Calculated properties

Within HSE06, CaCl2 (Fm-3m) (on the lattice of SrCl2) is found to have a calculated minimum direct band gap of 6.272 eV. In experiments on unstrained CaCl2 (Pnnm), the band gap is 10.5 eV (single crystal, XPS and quantum yield).
AlInGa2S6 (R3) (+1.5% uniaxial strain along [11-20]) was studied in GW (G0W0 from PBEsol), where its calculated minimum direct band gap equals 2.094 eV.
NaAgLu<sub>2</sub>O<sub>4</sub> (I-4m2) was studied in AM05, where its calculated minimum direct band gap equals 2.288 eV.
Within PBEsol, YTaO4 (P21) (+1.12% shear strain between [001] and [010]) is found to have a calculated minimum direct band gap of 3.325 eV. In the lab, unstrained YTaO4 (C2/c) shows a band gap of 5.0 eV (transmittance).
Sr2PdO3 (Immm) was studied in GW (G0W0 from PBE), where its calculated minimum direct band gap equals 2.078 eV.
SnMoS<sub>4</sub> (P-6m2) (-0.75% equibiaxial strain in (0001)) was studied in LDA+SOC (remark: doubtful: the gap is so narrow that the bands may be crossed or inverted), where its calculated minimum direct band gap equals 1.119 eV.
AlYO3 (P3m1) was studied in r2SCAN, where its calculated minimum direct band gap equals 3.877 eV.
Zr<sub>3</sub>GeO<sub>8</sub> (C2/m) was studied in r2SCAN, where its calculated minimum direct band gap equals 2.633 eV.
Within HSE06, Ba<sub>2</sub>ZrTiO<sub>6</sub> (P4/mmm) is found to have a calculated minimum direct band gap of 3.321 eV.
A sheet of PtTe2 (+2.25% uniaxial strain along a shortest lattice vector, other dimensions held) was studied in PBE+SOC, where its calculated minimum direct band gap equals 0.781 eV.
Within r2SCAN, NaAgSe (P4/nmm) (+1.5% equibiaxial strain in (001)) is found to have a calculated minimum direct band gap of 0.526 eV.
InGa<sub>2</sub>AlO<sub>6</sub> (R3) was studied in PBE+D3, where its calculated minimum direct band gap equals 2.903 eV.
Within HSE06@PBE, a sheet of Ga<sub>6</sub>Te<sub>3</sub>Se<sub>2</sub>S is found to have a calculated minimum direct band gap of 2.150 eV.
ScNbO<sub>4</sub> (P-4m2) (at the lattice parameters of YNbO<sub>4</sub>) was studied in PBEsol, where its calculated minimum direct band gap equals 2.052 eV. When unstrained ScNbO4 (monoclinic wolframite-type, P2/c) is measured, the band gap is 4.8 eV (powder, UV-vis diffuse reflectance).
Within HSE06@PBE, In<sub>2</sub>Ga<sub>2</sub>P<sub>3</sub>As (Pmm2) (+2% strain along [100], no Poisson relaxation) is found to have a calculated minimum direct band gap of 1.271 eV.
Ga<sub>3</sub>ScO<sub>6</sub> (R3) (at the lattice parameters of Ga<sub>3</sub>AlO<sub>6</sub>) was studied in PBE0, where its calculated minimum direct band gap equals 6.502 eV.